strontium magnesium telluride (Sr₄MgTe₅) [I4/mmm] / DFT-PBEsol / bulk elastic modulus 37 GPa
Pt₃Au₂ intermetallic [R-3m] / DFT (r2SCAN) (remark: without LO-TO splitting) / highest phonon wavenumber at q = 0 (without LO–TO splitting) 166 cm^-1
Cs₂TeCl₄Br₂ [I4/mmm] / DFT-PBEsol / average electronic part of the relative permittivity 3.655 / static refractive index n(0) averaged over directions 1.912 / optical birefringence (extraordinary minus ordinary) 0.098
lanthanum copper sulfide (LaCuS₂) [Pmma] / vdW-DF2 / volume 26.8 Å³ per atom; vs experimental value: LaCuS2 (P21/c): volume 20.86 Å³/atom (diffraction)
Sc₄O₄I₃Br [Cm] / BEEF-vdW / formation enthalpy -2.74 eV atom⁻¹
Sr2K2NiO2S2 [I4/mmm], on the lattice of Sr2K2NiO2Se2 / DFT-PBEsol / lowest Γ-point phonon frequency excluding acoustic modes (imaginary reported as negative) 51.99 cm^-1
barium zirconium oxide (BaZrO₃) [I4/mcm], ε_biax = +1.5% in the (001) plane / PET-OMat-S+D3(BJ) (machine-learned potential) (remark: doubtful) / E(ε) − E(0) 6.400 meV/atom / mean biaxial stress (tension positive) 4.550 GPa
Ga₄SnSb₂Se [I-42m] / DFT (LDA) / formation enthalpy -0.18 eV atom⁻¹